eta-Ti$_{3}$N$_{2}$ in R$\bar{3}$m, rhombohedral was studied in r²SCAN, where its volume equals 11.1 Å3/atom. Pt8NiPd in P4/m was studied in CHGNet 0.3.0 (machine-learned potential), where its volume equals 15.3 Å3/atom. Cd$_{2}$Zn$_{2}$SeTe$_{3}$ in P3m1, trigonal was studied in PBEsol, where its volume equals 29.5 Å3/atom. Within r²SCAN, AlZrSiN in P6$_{3}$mc, hexagonal is found to have a volume of 13.5 Å3/atom. CaPdO$_{3}$ in Cmcm, orthorhombic was studied in LDA, where its volume equals 10.7 Å3/atom. SnSi3 in P-6m2 was studied in GFN1-xTB (tight binding), where its volume equals 24.3 Å3/atom. Within SCAN, Ru$_{2}$PtAl$_{3}$ in Cmmm, orthorhombic is found to have a volume of 13.1 Å3/atom. ZrNiGeSi in Pmn21 was studied in HSE06, where its volume equals 15.0 Å3/atom. Within SCAN, Sc$_{3}$IrGa$_{2}$Al$_{3}$ in P$\bar{6}$2m, hexagonal is found to have a volume of 17.4 Å3/atom. Within MACE-MPA-0 (machine-learned potential), Ba$_{2}$LuO$_{3}$Cl in P4/nmm, tetragonal is found to have a volume of 20.6 Å3/atom. BaZn2SiGe in Imm2 was studied in PBEsol, where its volume equals 20.5 Å3/atom. RuZnGaAl in F$\bar{4}$3m, cubic was studied in LDA, where its volume equals 13.4 Å3/atom. Within rigid-ion Morse (force field), SrSnO3 in C2/m (remark: doubtful: it relaxed to a cell whose proportions differ from the given one's by over 8%) is found to have a volume of 14.7 Å3/atom. Experiment gives SrSnO3 (Pnma) a volume of 13.07 Å³/atom (diffraction). Rb$_{2}$SiGeH$_{6}$ in Pm, monoclinic was studied in LDA, where its volume equals 16.2 Å3/atom. Within HSE06+D3(BJ), SbH in Ama2 is found to have a volume of 18.4 Å3/atom. Within LDA, Pb$_{3}$SeTe$_{2}$ in Immm, orthorhombic ((001) biaxial strain, ε = -1%) is found to have a volume of 30.8 Å3/atom. ZrNi2Cu in I-4m2 was studied in r2SCAN+rVV10, where its volume equals 13.1 Å3/atom. Within optB88-vdW, Ag$_{2}$SnSTe$_{2}$ in P3m1, trigonal is found to have a volume of 24.8 Å3/atom. Within r2SCAN+D3(BJ), CAsO$_{3}$ in R$\bar{3}$m, rhombohedral is found to have a volume of 11.3 Å3/atom. ordered Sr$_{0.5}$Ca$_{0.5}$Au in Fm$\bar{3}$m, cubic was studied in r2SCAN+SOC, where its volume equals 25.4 Å3/atom. Within HISS, Ta$_{2}$Mo$_{5}$ in I4/mmm, tetragonal is found to have a volume of 16.0 Å3/atom. ordered Zn$_{0.25}$Hg$_{0.75}$Se in Cm, monoclinic was studied in PET-OMat-S+D3(BJ) (machine-learned potential), where its volume equals 27.7 Å3/atom. CuAlSnTe4 in I-4 was studied in HSE06, where its volume equals 31.8 Å3/atom. In$_{3}$Se$_{2}$S$_{2}$ in C2/m, monoclinic was studied in PET-OMat-S (machine-learned potential), where its volume equals 24.9 Å3/atom. chalcopyrite ZnSiP$_{2}$ (-3% strain applied along the [110] axis) was studied in PET-OMat-S (machine-learned potential), where its volume equals 19.0 Å3/atom. SrRu$_{2}$S$_{4}$O$_{2}$ in C2, monoclinic ((001) biaxial strain, ε = +2%) was studied in MACE-MPA-0 (machine-learned potential) (remark: doubtful: it relaxed to a cell whose proportions differ from the given one's by over 8%), where its volume equals 19.3 Å3/atom. CaAg$_{5}$ in P6/mmm, hexagonal was studied in MS-B86bl, where its volume equals 20.9 Å3/atom. Ga2AlP3 in Cmc21 was studied in r²SCAN, where its volume equals 20.4 Å3/atom. hexagonal GaS (+1.5% strain applied along the [0001] axis) was studied in PET-MAD-S 1.6+D3(BJ) (machine-learned potential), where its volume equals 21.6 Å3/atom. Experimentally, unstrained GaS (P63/mmc) has a volume of 21.57 Å³/atom (diffraction). Within HSE06+D3(BJ), ZrNb$_{2}$TaS$_{8}$ in P3m1, trigonal is found to have a volume of 19.0 Å3/atom. Zr2NbSb in Ama2 was studied in PBEsol, where its volume equals 20.1 Å3/atom. ordered Sn$_{0.25}$Si$_{0.25}$Ge$_{0.5}$ in P3m1, trigonal (+3% strain applied along the [1$\bar{1}$00] axis) was studied in HSE06, where its volume equals 25.4 Å3/atom.